Calculated properties

Crystal & Symmetry & Case & Functional & Remark & Result & expt. \\
\hline
In$_6$N$_2$P$_2$SbAs & P1, no. 1 & - & r2SCAN+rVV10 & - & calculated band gap 0.00 eV & - \\
ScCuSTe & C2/m, no. 12 & - & DFT (PBEsol) & - & elastic Debye temperature 284.3 K & - \\
ZrWN$_2$ & P$\bar{6}$, no. 174 & - & DFT (r2SCAN) & - & density of states within about 0.4 eV of the Fermi level 0.162 states/eV per atom & - \\
ScGa$_3$Se$_4$Te$_2$ & C2, no. 5 & - & rev-vdW-DF2 & - & energy of formation -0.57 eV per atom & - \\
Co$_2$FeSi & Fm$\bar{3}$m, no. 225 & - & MACE-MPA-0 (machine-learned potential) & - & lowest optical phonon at the zone centre (negative if imaginary) 210.0 cm⁻¹ & - \\
Hf$_2$ZrSe$_4$Te$_2$ & P3m1, no. 156 & - & rVV10 & - & volume 27.7 Å³ per atom & - \\
PbHfO3 & R3m & - & SCAN & - & calculated band gap 3.36 eV & PbHfO3 (perovskite, Pbam): band gap 3.4 eV (optical measurement) \\
K2O & P42/mnm & - & DFT (PBEsol) & doubtful & mean electronic relative permittivity 3.609; long-wavelength refractive index (mean over directions) 1.900 & - \\
Hf$_2$TiS$_3$Se$_3$ & P3m1, no. 156 & - & optPBE-vdW & - & volume 23.7 Å³ per atom & - \\
CdAlBiTe & R3m, no. 160 & - & DFT (PBEsol) & - & bulk modulus 42 GPa & - \\
TiV$_2$Ga$_3$ & Cmmm, no. 65 & - & PET-OMAD-S (machine-learned potential) & - & volume 14.0 Å³ per atom & - \\
Sr2CaPbTe4 & P2/m & +1.5% uniaxial strain along [001], other dimensions held & LAK & - & calculated smallest direct gap 2.622 eV & - \\